First-principles data

| Crystal | Symmetry | System | measured | Theory | Remark | Result |
|---|---|---|---|---|---|---|
| Fe$_5$Ni$_6$Ga | C2/m | - | - | MACE-MPA-0 (machine-learned potential) | - | G$_{VRH}$ 81.50 GPa; E$_{Hill}$ 211.8 GPa; Poisson's ratio (Voigt–Reuss–Hill average) 0.299; polycrystalline longitudinal sound velocity 5.823 km/s; speed of sound (shear waves, polycrystal) 3.115 km/s; Debye temperature (elastic) 458.2 K |
| Pb3CdSSe3 | P4mm | +0.5% biaxial strain in the (001) plane | - | r²SCAN | - | total energy per atom referenced to zero strain 0.464 meV per atom; average in-plane stress (σ$_{xx}$ + σ$_{yy}$)/2 (tensile > 0) 0.651 GPa |
| Hg$_2$Ga$_3$AlIn$_2$ | Immm | - | - | DFT-LDA | - | electronic density of states near the Fermi level (within about 0.2 eV) 0.351 states/eV per atom |
| Cs$_2$LiCoF$_6$ | P$\bar{3}$m1 | - | - | PBEsol+DMFT | - | maximum long-time d-shell magnetic moment in the paramagnetic phase 3.813 Bohr magnetons; maximum equal-time d-shell moment 3.834 Bohr magnetons |
| LuNb$_2$Al$_4$ | I4/mmm | biaxially strained by +3% in the (001) plane | - | r²SCAN | - | electronic density of states near the Fermi level (within about 0.2 eV) 0.509 states/eV per atom; total energy per atom referenced to zero strain 25.19 meV per atom; average in-plane stress (σ$_{xx}$ + σ$_{yy}$)/2 (tensile > 0) 6.745 GPa |
| ordered Mg$_{0.25}$Hg$_{0.75}$S | C2/m | - | - | PET-OMAD-S (machine-learned potential) | - | lowest zone-centre optic mode frequency (negative when imaginary) -59.45 cm^-1 |
| Fe$_3$Pt$_2$Pd$_3$ | P$\bar{4}$m2 | - | - | r²SCAN | - | electronic density of states near the Fermi level (within about 0.2 eV) 0.675 states/eV per atom; spin polarization ratio near the Fermi energy -55.08 %; highest spin magnetic moment among all atomic sites 3.278 Bohr magnetons |
| D022 VPt$_3$ | I4/mmm | - | - | PBEsol+DMFT | - | maximum long-time d-shell magnetic moment in the paramagnetic phase 0.654 Bohr magnetons; maximum equal-time d-shell moment 1.975 Bohr magnetons; quasiparticle mass renormalization 1.402 |
| T′-type La$_3$Ni$_2$O$_6$ | - | biaxially strained by +1.2% in the (001) plane | unstrained La3Ni2O6 (I4/mmm): volume 13.83 Å³/atom (298 K, diffraction) | r²SCAN | - | cell volume per atom 13.9 Å³ per atom |
| InGaO$_3$ II | - | applied [11$\bar{2}$0]–[0001] shear of +2.25% | unstrained InGaO3 (β-Ga2O3 type, C2/m): band gap 3.3 eV (approximate) | GW (G₀W₀@r2SCAN) | - | calculated E$_g$ (direct) 3.566 eV |
| Pb$_3$MgO | Pm$\bar{3}$m | - | - | HSE | - | bulk modulus 54 GPa |
| LaPd2Sb | Fm-3m | - | - | HSE | without LO-TO splitting | highest optical phonon frequency at Γ 134 cm^-1 |
| IrCu$_5$ | Cmmm | in the IrNi$_5$ lattice | - | GGA-PBEsol | - | nearest-neighbor distance averaged over all atoms 2.464 Å; mean distance d$_{avg}$ of the 12 nearest atoms from the Cu site 2.498 Å |
| Zr$_2$Ti$_2$Ag | Cmmm | - | - | HSE | - | calculated energy gap 0.00 eV |
| InGa$_3$Al$_2$N$_6$ | C222 | - | - | r2SCAN+D3(BJ)-ATM | - | directionally averaged hole effective mass (harmonic mean) 0.475 m₀ |
| K$_2$MgCoH$_6$ | P$\bar{3}$m1 | under 10 GPa | - | r²SCAN | - | lattice constant a 5.186 Å; c 4.564 Å; mass density 2.616 g cm⁻³; nearest-neighbor distance averaged over all atoms 1.830 Å; d$_{min}$(K–first shell) 2.578 Å; distance from K to its farthest first-shell neighbor 2.604 Å |
| C$_5$H$_5$NTe$_3$ | P$\bar{1}$ | biaxially strained by -1.2% in the (001) plane | - | HSE06+D3(BJ) | - | calculated energy gap 0.81 eV |
| PuMg$_2$ | Fd$\bar{3}$m | - | - | DFT-LDA | - | elastic stiffness coefficient c$_{44}$ 15.54 GPa; highest spin magnetic moment among all atomic sites 5.382 Bohr magnetons; Poisson's ratio (Voigt–Reuss–Hill average) 0.296; polycrystalline longitudinal sound velocity 3.140 km/s; speed of sound (shear waves, polycrystal) 1.691 km/s; Debye temperature (elastic) 196.6 K |
| Zr$_5$MoSi$_4$ | P4/m | - | - | PET-OMAD-S (machine-learned potential) | - | lowest zone-centre optic mode frequency (negative when imaginary) 109.7 cm^-1 |
| CsB$_3$S$_5$ | P1 | ε = +3% along [100], all other strain components zero | - | HSE | - | calculated energy gap 3.56 eV |
| Cs$_3$RbOI$_2$ | Immm | biaxially strained by +2% in the (001) plane | - | r2SCAN+rVV10 | - | calculated E$_g$ (direct) 1.220 eV |
| SbOI | P4/nmm | - | - | r2SCAN+D4 | - | median optical transition energy 4.604 eV |
| La$_4$Ni$_8$AgAuSb$_6$ | I$\bar{4}$2m | - | - | GGA-PBEsol | - | formation energy per atom -0.67 eV/atom |
| keatite (SiO$_2$) | - | ε_[110] = -3%, uniaxial | unstrained SiO2 (P41212): volume 13.34 Å³/atom (diffraction) | Vashishta (force field) | - | cell volume per atom 13.5 Å³ per atom |